{"compound": "GaGe₂As", "space_group": "R3m", "method": "hybrid DFT (HSE06)", "calculated minimum direct energy gap [eV]": 1.11}
{"compound": "orthorhombic SnCl₂", "method": "r²SCAN+rVV10", "calculated minimum direct energy gap [eV]": 3.16, "experiment": "band gap 3.9 eV (300 K, diffuse reflectance)"}
{"compound": "W₃O₆(BO₃)₂", "space_group": "P31m", "method": "hybrid DFT (HSE06)", "calculated minimum direct energy gap [eV]": 3.70}
{"compound": "LiIn₂Te₃I", "space_group": "Cm", "method": "hybrid DFT (HSE06)", "calculated minimum direct energy gap [eV]": 1.90}
{"compound": "lead mercury bromide PbHgBr₄", "space_group": "C2/m", "method": "hybrid DFT (HSE06)", "calculated minimum direct energy gap [eV]": 3.00}
{"compound": "sodium aluminum titanium oxide NaAlTi₃O₈", "space_group": "Cm", "method": "hybrid DFT (HSE06)", "calculated minimum direct energy gap [eV]": 4.44}
{"compound": "TeO₂", "space_group": "P2₁2₁2₁", "method": "r²SCAN+rVV10", "calculated minimum direct energy gap [eV]": 3.59, "experiment": "TeO2 (alpha-TeO2 (paratellurite), P41212): smallest direct gap 3.79 eV (powder, diffuse reflectance spectroscopy)"}
{"compound": "Pb₂YSbO₆", "space_group": "Fm3̄m", "method": "hybrid DFT (HSE06)", "calculated minimum direct energy gap [eV]": 3.61}
{"compound": "Li3MgTeCl3", "space_group": "R3m", "method": "r²SCAN+rVV10", "calculated minimum direct energy gap [eV]": 2.90}
{"compound": "lithium tungsten oxide Li₄WO₅", "space_group": "I4", "method": "hybrid DFT (HSE06)", "calculated minimum direct energy gap [eV]": 5.03, "calculated band gap in the presence of spin-orbit coupling [eV]": 4.88, "volumetric mass density [g/cc]": 5.43, "energy relative to competing phases [meV/atom]": 32, "experiment": "Li4WO5 (P-1): optical gap 4.12 eV (powder, absorption onset in UV-Vis diffuse reflectance), band gap 4.12 eV (powder, UV-Vis diffuse reflectance)"}
{"compound": "Ba₂Mg₂WSb₂O₁₂", "space_group": "P312", "method": "hybrid DFT (HSE06)", "calculated minimum direct energy gap [eV]": 4.22}
{"compound": "copper zinc gallium sulfide CuZn₂GaS₄", "space_group": "Pmn2₁", "method": "hybrid DFT (HSE06)", "calculated minimum direct energy gap [eV]": 2.73}
{"compound": "Hg₃Te₂Cl₂", "space_group": "I2₁3", "method": "hybrid DFT (HSE06)", "calculated minimum direct energy gap [eV]": 2.87, "experiment": "smallest direct gap 2.82 eV (295 K, absorption edge)"}
{"compound": "elpasolite Cs2LiYCl6", "space_group": "Fm-3m", "method": "r²SCAN+rVV10", "calculated minimum direct energy gap [eV]": 5.42, "experiment": "band gap 7.5 eV (estimate from optical spectroscopy)"}
{"compound": "AlSiTe", "space_group": "R-3m", "method": "hybrid DFT (HSE06)", "calculated minimum direct energy gap [eV]": 1.94}
{"compound": "ZnHfF6", "space_group": "P312", "method": "hybrid DFT (HSE06)", "calculated minimum direct energy gap [eV]": 8.98}